First-principles data

Task: estimate the PBE result for Ti2Si3C5 (P3m1) (at 4 GPa).
Answer: harmonic average of the effective mass of holes over crystal directions 1.717 mₑ

Task: estimate the PBEsol result for O8 Si1 Sn3 (Cmmm).
Answer: V/N 11.0 Å³/atom

Q: What does PBE give for Au5 Sn1 (R32)?
A: The V/N is 18.7 Å³/atom.
Measurements on it find a volume of 17.88 Å³/atom (diffraction).

Task: estimate the HSE06@PBE result for S (sulfur) (P3<sub>1</sub>21).
Answer: computed E<sub>g</sub> 2.76 eV
As measured, S (Fddd) has a band gap of 2.65 eV (direct).

Task: estimate the rev-vdW-DF2 result for Mo1 S1 Se3 V1 (P3m1).
Answer: DOS within ~0.2 eV of E<sub>F</sub> 0.255 states/eV per atom, spin polarisation near the Fermi level -20.18 % and largest atomic spin magnetic moment 0.818 μ_B

Task: estimate the r²SCAN result for O6 Sn1 Sr2 Zr1 (P4/mmm) (remark: doubtful).
Answer: harmonic average of the effective mass of holes over crystal directions 1.166 mₑ

Task: estimate the PBE result for AlB4N3P2 (Cm) (remark: doubtful: it includes the strain energy of another functional's geometry).
Answer: formation enthalpy -0.56 eV atom⁻¹

Task: estimate the PBE result for BaSrHfTiO6 (Pmmm).
Answer: lattice parameter a 4.092 Å, b-axis lattice constant 5.747 Å, c-axis length 5.749 Å, ρ<sub>calc</sub> 6.721 g cm⁻³ and ⟨d<sub>NN</sub>⟩ 2.177 Å